LaBr2 (space group R3m) (biaxially strained by +2.4% in the (0001) plane, cell otherwise fixed) was studied in optB88-vdW (remark: doubtful: the average over energy may be far from the value at the Fermi level itself, and can even change the other way), where its electronic density of states near the Fermi level (within about 0.2 eV) equals 1.592 states/eV per atom.

hexagonal close-packed Ti was studied in DFT (PBEsol), where its electronic density of states near the Fermi level (within about 0.2 eV) equals 1.128 states/eV per atom, its avg. Fermi velocity vF equals 2.705 10⁵ m/s, its isotropically averaged Drude plasma energy equals 3.930 eV, its ħω_p,ab equals 3.892 eV, its Drude plasma frequency for light polarized along c equals 4.004 eV and its product of resistivity and electron mean free path, averaged over directions equals 11.46 10⁻¹⁶ Ω m². As measured, it has a plasma energy of 2.52 eV (Drude fit by eye to infrared optical constants).

Within r2SCAN meta-GGA, TiZr2MoN4 (space group Cmmm) is found to have an electronic density of states near the Fermi level (within about 0.2 eV) of 0.342 states/eV per atom.

AuLaSi2 (space group R-3m) (at the lattice parameters of LaRhSi2) was studied in vdW-DF3-opt1, where its electronic density of states near the Fermi level (within about 0.2 eV) equals 0.178 states/eV per atom and its avg. Fermi velocity vF equals 5.128 10⁵ m/s.